DFT results

Formula  Space group  Case  Theory  Remark  Result  experiment
RbMgScN₂ (rubidium magnesium scandium nitride)  #115  -  r2SCAN meta-GGA  -  volume 20.1 A^3/atom  -
Ge2SeSO6  Pm  -  DFT (PBEsol)  -  ⟨dNN⟩ (Ge site, 9-fold coordination) 2.792 Å  -
Sn4Pb4C5Ge3  P3m1  -  DFT (PBE)  doubtful: it includes the strain energy of another functional's geometry  formation energy from the elements 0.93 eV/atom  -
Sc₂BiSbSe₄Te₂  -  2D sheet  r2SCAN meta-GGA  doubtful  ionization energy 4.68 eV  -
HfScN2  P4/nmm  -  r2SCAN meta-GGA  -  volume 11.5 A^3/atom  -
HfNb2V3N6  P3m1  +1% uniaxial strain along [11-20]  DFT (PBEsol)  -  theoretical Eg 0.00 eV  -
AgNiAsCl  #160  +1.6% (0001) biaxial strain, out-of-plane dimension fixed  DFT (PBE)  -  density of states within about 0.2 eV of the Fermi energy 0.651 states/eV per atom; average vF 3.096 10⁵ m/s; strain energy per atom 3.007 meV per atom; half-trace of the in-plane stress tensor (compression negative) 1.685 GPa  -
MoSSe  #187  -  HSE06 hybrid DFT  -  theoretical Eg 1.05 eV  MoSSe (Janus 1H monolayer, P3m1): optical gap = 1.75 eV (monolayer, 77 K, photoluminescence)